Calculated properties

Crystal & Symmetry & Case & expt. & Theory & Computed minimum direct band gap [eV] \\
\hline
Bi1 Cd1 Cl1 S2 & Pnma, #62 & (001) slab, film thickness 6.3 Å & - & DFT-LDA & 0.984 \\
Ag1 Ba2 Sb1 & Fm$\bar{3}$m, #225 & (110) slab, film thickness 14.8 Å & - & r²SCAN & 0.619 \\
Al5 As3 P2 & I$\bar{4}$m2, #119 & (100) slab, film thickness 5.9 Å & - & DFT-LDA & 0.474 \\
β-NaFeO2-type ZnGeN$_2$ & - & (100) slab, film thickness 8.1 Å & bulk ZnGeN2 (Pna21): band gap 3.3 eV (approximate value) & HSE06@PBE & 2.356 \\
BeCd4Se2Te3 & Cm & (010) surface, 8.7 Å film & - & r²SCAN & 2.016 \\
Na4 S1 Se1 & P4/mmm, #123 & - & - & LAK & 3.085 \\
Hf1 S4 Zr1 & C2/m, #12 & - & - & HSE06@PBE & 1.677 \\
Sc3Al2N5 & Immm & (001) surface, 22.8 Å film & - & GGA-PBEsol & 0.497 \\
Mo2S3Se & Cm & sheet, 1 layer & - & HSE06@PBE & 2.238 \\
α-quartz GeO2 & P3121 & (0001) surface, 11.2 Å film & bulk GeO2 (hexagonal, quartz type, P3121): band gap 6.6 eV & HSE06@PBE & 5.051 \\
SiO2 & Pna21 & - & SiO2 (P42/mnm): optical gap 8.75 eV (single crystal, 290 K, optical absorption threshold) & GGA-PBE & 5.609 \\
θ-Al$_2$O$_3$ & C2/m, #12 & (110) slab, film thickness 8.6 Å & bulk Al2O3 (sapphire, R-3c): band gap 9.0 eV & PBE0@PBE & 5.749 \\
ZrO2 & - & (001) film, about 8 Å thick, with Ge for the outermost Zr & - & HSE06@PBE & 4.412 \\
wurtzite CdTe & P63mc & (10-10) surface, 12.1 Å film & CdTe (P63mc): band gap 1.47 eV (film, UV-Vis absorption) & PW91 & 1.231 \\
F6 Ge1 K2 & P$\bar{3}$m1, #164 & (10$\bar{1}$0) slab, film thickness 19.5 Å & - & GGA-PBEsol & 6.004 \\
Al2 As3 In1 & P3m1, #156 & (11$\bar{2}$0) slab, film thickness 4.1 Å & - & HSE06@PBE & 2.651 \\